{"formula": "NbZrW₂C₄ (niobium zirconium tungsten carbide)", "sg": "Imma, orthorhombic", "case": "Imma-ordered, unlike-pair fraction 62%", "xc": "r2SCAN+rVV10+SOC", "remark": "doubtful: it includes the strain energy of another functional's geometry", "formation energy [eV/atom]": -0.32}
{"formula": "Cd₄SnSiO₈", "sg": "P2/m, monoclinic", "xc": "LAK", "formation energy [eV/atom]": -1.79}
{"formula": "Mg3Pt4Al", "sg": "I4/mmm", "xc": "PET-MAD-S 1.6 (machine-learned potential)", "formation energy [eV/atom]": -0.99}
{"formula": "Cs₂CdTiO₄ (cesium cadmium titanium oxide)", "sg": "I-4, tetragonal", "xc": "RPA@r2SCAN", "formation energy [eV/atom]": -2.22}
{"formula": "SnSi5N8", "sg": "I-4", "xc": "PET-OMAD-S (machine-learned potential)", "formation energy [eV/atom]": -0.88}
{"formula": "Ca₂ZnO₃ (calcium zinc oxide)", "sg": "Immm, orthorhombic", "xc": "TM", "formation energy [eV/atom]": -2.45}
{"formula": "NiIn5", "sg": "P4/mmm", "xc": "MACE-MPA-0 (machine-learned potential)", "formation energy [eV/atom]": 0.00}
{"formula": "Sc2GeSe", "sg": "Fmmm", "xc": "PBEsol", "formation energy [eV/atom]": -1.30}
{"formula": "UFeS₃ (uranium iron sulfide)", "sg": "Cmcm, orthorhombic", "xc": "SevenNet-0 (machine-learned potential)", "formation energy [eV/atom]": -0.97}
{"formula": "CuH₄WNTe₄", "sg": "I-4, tetragonal", "xc": "r2SCAN+D3(BJ)", "formation energy [eV/atom]": -0.15}
{"formula": "MgCoFe₂B (magnesium cobalt iron boride)", "sg": "P4/mmm, tetragonal", "xc": "r²SCAN", "formation energy [eV/atom]": 0.12}
{"formula": "Pt-Mg compound Pt₃Mg", "sg": "I4/mmm, tetragonal", "lab value": "Pt3Mg (Pm-3m): formation enthalpy = -178 kJ/mol (powder, 298 K, solution calorimetry in tin)", "xc": "SCAN", "remark": "doubtful: it includes the strain energy of another functional's geometry", "formation energy [eV/atom]": -0.57}